Calculated properties

Mg4GaSn (space group P4/mmm) by PBEsol → bulk modulus 43 GPa
PdPtTe2 (space group Pmmm, orthorhombic) by PET-OMat-S (machine-learned potential) → bulk modulus 70 GPa
Y3IrPd2Al3 (space group P-62m, hexagonal) by PET-OMat-S (machine-learned potential) → bulk modulus 97 GPa
MoGeSi (space group C2/c, monoclinic) by PBEsol → bulk modulus 194 GPa
Au9InSb2 (space group P-3m1) by PBEsol → bulk modulus 133 GPa
Be2Hg2Zn3Te7 (space group R3m) by PBEsol → bulk modulus 49 GPa
Sn2Ge3SSe4 (space group R3m, rhombohedral) by PET-OMat-S (machine-learned potential) → bulk modulus 33 GPa
HfPtSi (space group F-43m, cubic) by PET-MAD-S 1.6 (machine-learned potential) → bulk modulus 174 GPa
Rb2As2Cl3F5 (space group P1, triclinic) by PBEsol → bulk modulus 9 GPa
NbRh2Al (space group P4/mmm) by PET-OMAD-S (machine-learned potential) → bulk modulus 204 GPa
CuCNSe (space group R3m, rhombohedral) by vdW-DF-cx → bulk modulus 43 GPa
ordered BeAs0.5P3.5 (space group P1, triclinic) by PBEsol → bulk modulus 57 GPa
ZrTiCSe (space group R3m, rhombohedral) by PBEsol → bulk modulus 171 GPa
YTlS2 (space group C2/m, monoclinic) by PET-OMAD-S (machine-learned potential) → bulk modulus 50 GPa
In3AlAs2Sb2 (space group Pmm2, orthorhombic) by PET-OMAD-S (machine-learned potential) → bulk modulus 49 GPa
Zr2TaMo3 (space group P2/m, monoclinic) by PBEsol → bulk modulus 183 GPa
Ni3In2Ag (space group P6/mmm, hexagonal) by PBEsol → bulk modulus 119 GPa
LaTiN2 (space group R-3m, rhombohedral) by PBEsol → bulk modulus 194 GPa
Al2Se5 (space group I4/m) by PET-OMAD-S (machine-learned potential) → bulk modulus 25 GPa
Lu4NbV3Si4 (space group I-42m, tetragonal) by SevenNet-l3i5 (machine-learned potential) → bulk modulus 90 GPa
Cu3Au-type ZrPt3 by r2SCAN → bulk modulus 243 GPa
ordered Rb0.4Li0.6I (space group C2/m, monoclinic) by r2SCAN → bulk modulus 13 GPa
CdAlGaSe2Te2 (space group C2) by PBEsol → bulk modulus 34 GPa
NaRuF6 (space group P312) by SevenNet-0 (machine-learned potential) → bulk modulus 13 GPa
Ta5Cu (space group Cmmm, orthorhombic) by PET-OMat-S (machine-learned potential) → bulk modulus 181 GPa
Pd3Si (space group C2/m, monoclinic) by PBEsol → bulk modulus 185 GPa
Rh2CdSn3 (space group Fmmm, orthorhombic) by HSE06 → bulk modulus 108 GPa
NaKPdC2 (space group P3m1) by LDA → bulk modulus 47 GPa
TaMoRu3Ag3 (space group P-6m2, hexagonal) by PET-OMAD-S (machine-learned potential) → bulk modulus 245 GPa
Ba2HfS2Se2 (space group I4/mmm) by SG4 → bulk modulus 59 GPa
Ti3Al (space group Pmmn, orthorhombic) by PBEsol → bulk modulus 122 GPa [observed: Ti3Al (P63/mmc): bulk modulus 113 GPa]
Sr2Pb2Ge2Sb3As (space group Cm, monoclinic) by MACE-MPA-0 (machine-learned potential) → bulk modulus 30 GPa